## zinc-blende CdSe (F-43m)
PBEsol results
volume: 28.2 Å³ per atom
experimental value: CdSe (P63mc): volume 28.05 Å³/atom (diffraction)

## GeNiRu3Si3 (Pm), lattice fixed to that of Pt3NiGeSi3
revTPSS results
density of states within about 0.2 eV of the Fermi level: 0.749 states/eV per atom

## ordered Hf0.5Zr0.5O2 (Pc), biaxial ε_∥ = +0.8%, (001) plane
r2SCAN results
mean electron mass: 2.10 electron masses

## Bi2S2Te (I41md)
MACE-MPA-0+D3(BJ) (machine-learned potential) results
volume: 31.8 Å³ per atom